{"formula": "MnFe2", "sg": "P-3m1", "xc": "r2SCAN meta-GGA", "remark": "without LO-TO splitting", "highest zone-center phonon frequency [cm-1]": 296}
{"formula": "HfSi₃C₄", "sg": "P3m1", "xc": "MACE-MPA-0 (machine-learned potential)", "remark": "without LO-TO splitting", "highest zone-center phonon frequency [cm-1]": 779}
{"formula": "Be₄CdS₃Se₂", "sg": "R3m", "xc": "r2SCAN meta-GGA", "remark": "without LO-TO splitting", "highest zone-center phonon frequency [cm-1]": 641}
{"formula": "ordered In₀.₄Al₀.₆Bi", "sg": "R3m", "xc": "PET-OMat-S (machine-learned potential)", "remark": "without LO-TO splitting", "highest zone-center phonon frequency [cm-1]": 271}
{"formula": "ordered Mg₀.₅Zn₀.₅O", "sg": "C2/m", "xc": "DFT (PBEsol)", "remark": "without LO-TO splitting", "highest zone-center phonon frequency [cm-1]": 569}
{"formula": "half-Heusler yttrium platinum antimonide", "xc": "AM05", "remark": "without LO-TO splitting", "highest zone-center phonon frequency [cm-1]": 185}
{"formula": "AlBaSiH", "sg": "P3m1", "case": "-1.6% (0001) biaxial strain", "xc": "DFT (PBE)", "remark": "without LO-TO splitting", "highest zone-center phonon frequency [cm-1]": 1259}
{"formula": "Sn₂LaKO₆", "sg": "Pmm2", "xc": "MACE-MPA-0 (machine-learned potential)", "remark": "without LO-TO splitting", "highest zone-center phonon frequency [cm-1]": 704}
{"formula": "L10 FeNi", "sg": "P4/mmm", "case": "+2% biaxial strain in the (001) plane", "xc": "PET-OMat-S (machine-learned potential)", "remark": "without LO-TO splitting", "highest zone-center phonon frequency [cm-1]": 277}
{"formula": "CuAsPCl", "sg": "P3m1", "xc": "DFT-LDA", "remark": "without LO-TO splitting", "highest zone-center phonon frequency [cm-1]": 367}
{"formula": "ordered Ge₀.₅Sn₀.₅O₂", "sg": "Cmmm", "xc": "DFT (PBEsol)", "remark": "without LO-TO splitting", "highest zone-center phonon frequency [cm-1]": 773}
{"formula": "ReWSe₄", "case": "two-dimensional structure", "xc": "DFT (PBEsol)", "remark": "without LO-TO splitting", "highest zone-center phonon frequency [cm-1]": 281}
{"formula": "ZB indium(III) phosphide", "case": "ε_[110] = -3%, uniaxial", "xc": "GFN1-xTB (tight binding)", "remark": "without LO-TO splitting", "highest zone-center phonon frequency [cm-1]": 341, "experiment": "unstrained InP (zinc blende, F-43m): highest zone-centre phonon = 302 cm⁻¹ (confocal micro-Raman)"}
{"formula": "Pd₅Re₃", "sg": "Pmm2", "xc": "MACE-MPA-0 (machine-learned potential)", "remark": "without LO-TO splitting", "highest zone-center phonon frequency [cm-1]": 198}
{"formula": "Hg₂MgS₃", "sg": "P3m1", "xc": "DFT (PBEsol)", "remark": "without LO-TO splitting", "highest zone-center phonon frequency [cm-1]": 341}
{"formula": "fluorite-type CoSi2", "sg": "Fm-3m", "xc": "optB88-vdW", "remark": "without LO-TO splitting", "highest zone-center phonon frequency [cm-1]": 324}